According to PBEsol+D3, ClLaTe (P4/nmm) (-3.6% uniaxial strain along [110]) has a volume of 27 Å³/atom.

At the r2SCANh level, delafossite CuO2Sc (R-3m) (at 6 GPa) shows a theoretical band gap of 3.3 eV. In experiments on CuO2Sc (3-layer polytype, R-3m) at ambient pressure, the optical gap is 3.88 eV (powder, UV-vis absorption spectra).

At the MACE-MPA-0 (machine-learned potential) level, LiLaHfTiO6 (F-43m) (remark: without LO-TO splitting) shows a top optical phonon of 871 cm-1.

According to PET-OMat-S (machine-learned potential), MgSSe2Zn2 (P-3m1) has a lowest optical phonon at the zone centre (negative if imaginary) of -119.3 cm⁻¹.

According to PBE, PbSrZr2O6 (P4/mmm) (on the lattice of PbSrTi2O6) (remark: doubtful) has a hole mass (harmonic mean over directions) of 1.674 m_e.

At the PBE+rVV10L level, CrO3 (Ama2) shows a volume of 15 Å³/atom. Measurements on it find a volume of 14.71 Å³/atom (diffraction).

According to PBEsol, GePt4Si (Pmn2_1) has a volume of 15 Å³/atom.

At the vdW-DF-C09 level, TaRu3 (Pm-3m) (+1% uniaxial strain along [110]) (remark: doubtful: the k-mesh, or the interpolation on it, may be too coarse) shows an energy relative to the unstrained cell of 1.727 meV/atom and a uniaxial stress, positive in tension of 3.732 GPa.

According to SevenNet-0 (machine-learned potential), CGeSn2 (R3m) (-0.5% biaxial strain in the (10-10) plane) has a volume of 21 Å³/atom.

At the r²SCAN level, BiN2OSb (Cc) (+5.4% shear strain between [010] and [001]) shows an energy relative to the unstrained cell of 5.718 meV/atom and a shear stress of 1.940 GPa.

At the MACE-MPA-0 (machine-learned potential) level, MoP (P6_3/mmc) shows an energy of formation of -0.7 eV/atom.

At the PBEsol level, O9Sr3TiZr2 (Cmmm) (+2.25% shear strain between [010] and [100]) shows a hole mass (harmonic mean over directions) of 1.395 m_e, an energy relative to the unstrained cell of 1.929 meV/atom and a shear stress of 2.242 GPa.

At the SevenNet-0 (machine-learned potential) level, CaGeS2 (R-3m) shows an elastic constant C44 of 40.15 GPa.

According to r2SCAN+rVV10, CdI2-type FeI2 (-1% uniaxial strain along [11-20]) has a net moment of 0.0 μB/atom.

According to PBE, rock salt HfN (-2.4% biaxial strain in the (001) plane, other dimensions held) has a lowest optical phonon at the zone centre (negative if imaginary) of 486.9 cm⁻¹.

At the PBE level, MoTi (P4/mmm) shows a theoretical band gap of 0.0 eV.